Simulation summary

Th2IrCl2 [P-3m1] by r2SCAN+rVV10 → layer exfoliation energy 14.5 meV/Å²
NbOI3 [P-42_1m, tetragonal] by r2SCAN+rVV10 → ΔHf -1.21 eV per atom
LaRu2C2 [I4/mmm, tetragonal] by r²SCAN → V/N 14.7 A^3/atom
PbV3O6(PO4) [Pna2_1, orthorhombic] by r2SCAN+U → mass density 4.16 g/cm³, energy relative to competing phases 15 meV per atom
Lu2WO6 [P312, trigonal] by r²SCAN → V/N 12.9 A^3/atom; vs measured: Lu2WO6 (P2/c): volume 11.96 Å³/atom (300 K, diffraction)
RbAgCuCl3 [P21] by HSE06 → calculated bandgap 2.66 eV
NaLa4NiO8 [C2/m] by the learned potential PET-OMATPES, at its own relaxed structure and not DFT's → volume after relaxation with a machine learning potential 13.81 A^3/atom, formation energy from a machine learning potential at its own optimized geometries -3.025 eV per atom, MLIP energy above competing phases (MLIP-relaxed structures) 27 meV per atom
NpAs [Fm-3m] by r²SCAN → mass density 9.90 g/cm³, cohesive energy (E_coh) 5.02 eV per atom
Tl4HgTe3 [I4/mcm] by r²SCAN → V/N 31.6 A^3/atom
Li2Mn5Al5 [P4/mmm, tetragonal] by r²SCAN → maximum local magnetic moment 3.57 μB, saturation magnetization 0.25 T, spin polarization ratio at the Fermi energy (absolute value) 16 %
FrMnF3 [P6_3/mmc, hexagonal] by r2SCAN+U → mass density 5.55 g/cm³, energy relative to competing phases 37 meV per atom
CsRbNaAs7 [P1, triclinic] by r²SCAN → mass density 3.55 g/cm³, energy relative to competing phases 57 meV per atom, cohesive energy (E_coh) 2.65 eV per atom
EuThRh2H6 [Fm-3m, cubic] by r²SCAN → maximum local magnetic moment 6.71 μB, saturation magnetization 0.82 T, spin polarization ratio at the Fermi energy (absolute value) 18 %, energy change from FM to the most stable non-FM ordering 22 meV per magnetic atom
BeCr2O7 [P4_2/m, tetragonal] by r2SCAN+U → V/N 24.9 A^3/atom
Tl2Hg3Ge2Te8 [C2] by HSE06 → calculated smallest direct band-gap energy Eg,dir 1.36 eV
Ca2Cu3O4Cl2 [I4/mmm, tetragonal] by r²SCAN → maximum local magnetic moment 0.63 μB, saturation magnetization 0.00 T, energy change from FM to the most stable non-FM ordering -73 meV per magnetic atom